Task: estimate the r²SCAN result for TaNbNi₈(110) surface in P4/m, tetragonal (spin-unpolarized).
Answer: work function 4.47 eV

Task: estimate the at 0 K, r2SCAN result for KVWO₆ in Cc, monoclinic.
Answer: largest clamped Pockels coefficient r 45.42 pm/V, largest clamped n³r over the permittivity along the field 6.58 pm/V and clamped n³r in the best direction 465.9 pm/V

In experiments on VO(AsO4) (P21/c), the volume is 11.92 Å³/atom (298 K, diffraction).
Q: What does r2SCAN+U give for VO(AsO₄) in Pnma, orthorhombic?
A: The volume is 13.0 Å³ per atom.

Task: estimate the r²SCAN result for Fe₃Co₂NiSi₂ in R3m, rhombohedral.
Answer: volume 11.1 Å³ per atom

Task: estimate the HSE06 result for Pt₂GeP₂S in Pca2₁, orthorhombic.
Answer: volume 16.1 Å³ per atom

Q: What does r2SCAN+D4 give for Ta₄C₃S₂ in P-3m1, trigonal?
A: The bulk modulus is 108 GPa.

Task: estimate the r2SCAN+rVV10 result for Rb2In2O3 in R32.
Answer: density 5.29 g/cm³ and cohesive energy 3.77 eV/atom

Task: estimate the r²SCAN result for LiCuSb in F-43m.
Answer: resistivity at 300 K of a square wire 8 nm wide in r2SCAN 19.5 μΩ cm

Q: What does HSE06 give for NaBiTe₂ in Fd-3m, cubic?
A: The computed least direct gap is 1.99 eV.

Task: estimate the r²SCAN result for Li₃CdGeP₃ in Cc, monoclinic.
Answer: volume 18.5 Å³ per atom

Q: What does r²SCAN give for Ni₅Si₃ in Amm2, orthorhombic?
A: The volume is 11.7 Å³ per atom.

As measured, MoN (phase not stated) has a superconducting temperature of 12 K (approximate).
Task: estimate the isotropic Eliashberg theory in r2SCAN result for MoN in P-6m2, hexagonal.
Answer: superconducting temperature by isotropic Eliashberg theory in r2SCAN 8.6 K